At the r²SCAN level, ThAl (Cmcm) ([100] axis strained uniaxially by +2.4%) shows a DOS within ~0.2 eV of EF of 0.928 states/eV per atom, an average vF of 3.680 10⁵ m/s, an energy difference ΔE with respect to the unstrained lattice of 3.273 meV atom⁻¹ and a uniaxial stress (tension positive) of 1.839 GPa.
According to PBEsol, Ag2InScO4 (P-3m1) (+1% biaxial strain in the (0001) plane) has an energy difference ΔE with respect to the unstrained lattice of 1.572 meV atom⁻¹ and an average in-plane stress (tensile positive) of 2.091 GPa.
At the PBEsol level, BaCaTi2O6 (P4/mmm) ([001] axis strained uniaxially by +2%) shows an energy difference ΔE with respect to the unstrained lattice of 3.994 meV atom⁻¹ and a uniaxial stress (tension positive) of 5.249 GPa.
Experiment gives AlP (F-43m) a band gap of 2.45 eV (300 K, indirect absorption edge). At the RPBE level, 2H-AlP shows a calculated electronic band gap of 2.06 eV.
According to PET-OMat-S (machine-learned potential), HfTi4N5 (I4/m) has an elastic constant C44 of 127.7 GPa.
At the rev-vdW-DF2 level, ReSTe (Pm) shows a DOS within ~0.4 eV of EF of 0.344 states/eV per atom.
At the vdW-DF level, Pd2PSb2Cl (P21) shows a DOS within ~0.4 eV of EF of 0.333 states/eV per atom.
At the PBE level, GaBC (P-6m2) shows a formation energy of 0.24 eV per atom.